We ran r2SCAN0 on cubic PbCsCl₃ in Pm3̄m, #221 and found that its isotropic shear modulus is 10.6 GPa, its isotropic Young's modulus is 27.7 GPa, its isotropic Poisson's ratio is 0.313, its elastic constant C11 is 57.3 GPa, its elastic constant C12 is 8.4 GPa and its elastic constant C13 is 8.4 GPa. Measurements on it find a shear modulus of 5.67 GPa (cubic perovskite, single crystal, 323 K, isotropic Hill average from single-crystal elastic constants, ultrasonic pulse) and a Poisson's ratio of 0.373 (cubic perovskite, 323 K, Hill average of single-crystal constants, pulse ultrasonic elastic constants).

We ran optB88-vdW on wurtzite InN in P63mc and found that its isotropic shear modulus is 52.5 GPa, its isotropic Young's modulus is 138 GPa, its isotropic Poisson's ratio is 0.315, its elastic constant C11 is 202 GPa, its elastic constant C12 is 96.3 GPa and its elastic constant C13 is 78.8 GPa. In the lab, it shows a C12 of 104 GPa (wurtzite, 300 K). In the lab, InN (P63mc) shows a C11 of 225 GPa (film, grazing-incidence inelastic x-ray scattering) and a C13 of 108 GPa (film, grazing-incidence inelastic x-ray scattering).